Crystal; Space group; System; Method; Remark; Result; measured
ZrPt2Se4Te2; P3m1, no. 156; -; TM; -; calculated band-gap energy 0.00 eV; -
strontium monoaluminate; P21/m, no. 11; -; MS1; -; cell volume per atom 11.2 Å³ per atom; SrAl2O4 (P21): volume 13.71 Å³/atom (diffraction)
Cs2MgSiS4; I-42m, no. 121; -; r2SCAN; -; cell volume per atom 28.6 Å³ per atom; -
CaYS2; R-3m; -; r2SCAN; -; "ρλ figure of merit for basal-plane transport 14.91 10⁻¹⁶ Ω m²; ρλ product along [001] 23.65 10⁻¹⁶ Ω m²"; -
CaLaPt4; F-43m, no. 216; -; HSE06; -; density of states within about 0.2 eV of the Fermi energy 0.659 states/eV per atom; -
Ru7Pd; Im-3m, no. 229; on the lattice of Fe7Pd; r2SCAN; -; density of states within about 0.2 eV of the Fermi energy 1.542 states/eV per atom; -
BaAuIn3; I4mm, no. 107; -1% biaxial strain in the (110) plane; PET-MAD-S 1.6 (machine-learned potential); without LO-TO splitting; highest Γ-point phonon frequency 157 cm^-1; -
In3TeIS; P3m1, no. 156; -; PBEsol; -; calculated band-gap energy 0.00 eV; -
RhCuAl; P-3m1; -; HSE12; -; density of states within about 0.2 eV of the Fermi energy 0.386 states/eV per atom; -
MgAg2SiSe2S2; Pc, no. 7; -; HLE16; -; electron band mass 0.33 m_0; -
TaZrCrRu; P4mm, no. 99; on the lattice of TaNbCrRu; HSE06; -; calculated band-gap energy 0.00 eV; -
FePt2Pd; P4/mmm; -; r2SCAN; not the ground state; "D_calc 15.79 g/cc; average nearest-neighbour interatomic distance 2.670 angstrom; a-axis lattice constant 2.739 angstrom; unit-cell edge length c 7.742 angstrom; mean distance between the iron site and the 12 closest atoms 2.678 angstrom"; -
NiAs-type baria; P63/mmc, no. 194; +2.4% uniaxial strain along [1-100]; WC; -; "elastic strain energy 2.865 meV atom⁻¹; uniaxial stress (+ tensile, − compressive) 1.893 GPa"; -
Re5Ga; Cmmm, no. 65; -1.5% biaxial strain in the (100) plane; r2SCAN; -; "a-axis lattice constant 4.049 angstrom; cell length b 10.87 angstrom; unit-cell edge length c 3.946 angstrom; D_calc 19.14 g/cc; average nearest-neighbour interatomic distance 2.659 angstrom; shortest Re nearest-neighbour distance 2.641 angstrom"; -
NbMo2; P4/mmm, no. 123; -; r2SCAN; -; "D_calc 9.656 g/cc; average nearest-neighbour interatomic distance 2.757 angstrom; a-axis lattice constant 3.194 angstrom; unit-cell edge length c 9.604 angstrom; mean distance between the niobium site and the 8 closest atoms 2.783 angstrom"; -
Al2PAs; Pmn21, no. 31; -; GFN1-xTB (tight binding); -; cell volume per atom 21.5 Å³ per atom; -
BaGa4; I4/mmm, no. 139; -; r2SCAN+D3(BJ); -; enthalpy of formation -0.51 eV atom⁻¹; -
H2Sb2ZrO6; P-3m1, no. 164; -; r2SCAN+D3(BJ); -; reciprocal of the direction-averaged inverse hole effective mass 2.409 m_0; -
Ba2ScLiO4; P4/mmm; -; r2SCAN; -; reciprocal of the direction-averaged inverse hole effective mass 0.976 m_0; -
HfTa2S4Se2; P-3m1; -; rVV10; -; "C33 49.58 GPa; C44 12.80 GPa; Poisson's ratio ν_H in the Hill approximation 0.242"; -
GeSbTe3; P21/m, no. 11; at 0.5 GPa; HSE06; -; calculated band-gap energy 0.00 eV; -
WInO4; Cmmm, no. 65; +2% biaxial strain in the (001) plane; HSE06; without LO-TO splitting; highest Γ-point phonon frequency 798 cm^-1; -
Sn4AsI5; C2/m, no. 12; -; rev-vdW-DF2; -; cell volume per atom 38.7 Å³ per atom; -
In2Ga3N5; I-4m2, no. 119; -; HSE06; doubtful; reciprocal of the direction-averaged inverse hole effective mass 0.346 m_0; -